First-principles data

Measurements on Cd0.5Zn0.5Se (alloy, F-43m) find a band gap of 2.1 eV (experimental value quoted from Adachi's 2009 compilation). According to HSE06+D3(BJ), ordered Cd₀.₅Zn₀.₅Se in P3m1, No. 156 has a theoretical bandgap energy of 1.8 eV. According to RPBE, Ca₃CTe in Pm3̄m, No. 221 (-2.25% uniaxial strain parallel to [001]) has a theoretical bandgap energy of 0.0 eV. According to HSE06@PBE, Sn₂PbBaO₆ in P4/mmm, No. 123 has a theoretical bandgap energy of 2.9 eV. According to PBE0@PBE, SnGe2O6 in C222 has a theoretical bandgap energy of 5.1 eV. According to HSE06@PBE, AlGa₂Sb₃ in I4̄m2, No. 119 ((001) in-plane biaxial strain of -2%) has a theoretical bandgap energy of 1.2 eV. According to HSE, ordered Sn₀.₃₁₂₅Ge₀.₆₈₇₅ in Pm, No. 6 ((001) in-plane biaxial strain of +1.6%) (remark: doubtful: the step to a band edge, which was taken from another method's bands, may not hold here) has a theoretical bandgap energy of 0.0 eV. In experiments on unstrained NiKF3 (cubic perovskite, Pm-3m), the band gap is 6.2 eV (approximate value). At the HSEsol level, cubic perovskite NiKF₃ in Pm3̄m, No. 221 (+2.4% uniaxial strain parallel to [110]) shows a theoretical bandgap energy of 5.9 eV. According to r²SCAN, InCu2 in P-3m1 has a theoretical bandgap energy of 0.0 eV. Measurements on MgSiN2 (Pna21) find a band gap of 5.6 eV (X-ray emission and absorption). At the GW (G0W0 from PBE) level, MgSiN₂ in P3m1, No. 156 shows a theoretical bandgap energy of 3.0 eV. At the GW (G0W0 from PBE) level, ordered In₀.₇₅Al₀.₂₅P₀.₅As₀.₅ in Cm, No. 8 ((001) in-plane biaxial strain of +2%) shows a theoretical bandgap energy of 1.0 eV. At the GGA-PBEsol level, BaScIr6Si4 in P6/mmm (at 3 GPa) shows a theoretical bandgap energy of 0.0 eV. According to PBE+D3, SrCdO2 in R-3m has a theoretical bandgap energy of 1.9 eV. At the revPBE level, FePI in Pmn2₁, No. 31 (+1% uniaxial strain parallel to [010]) shows a theoretical bandgap energy of 0.2 eV. As measured, GaP0.75As0.25 (alloy, F-43m) has a band gap of 2.12 eV (300 K, indirect, single-crystal epitaxial film, optical measurement). At the r²SCAN level, ordered GaP₀.₇₅As₀.₂₅ in P4̄m2, No. 115 shows a theoretical bandgap energy of 1.7 eV. According to GGA-PBEsol, RuFe3C4 in R3 (+2.25% shear strain between [11-20] and [1-100]) has a theoretical bandgap energy of 0.2 eV. Experimentally, unstrained CuLaOS (tetragonal layered CuLaOS-type, P4/nmm) has a band gap of 3.14 eV (powder, optical absorption edge). At the HSE level, CuLaOS in P4/nmm, No. 129 ((001) in-plane biaxial strain of -1%) shows a theoretical bandgap energy of 2.9 eV.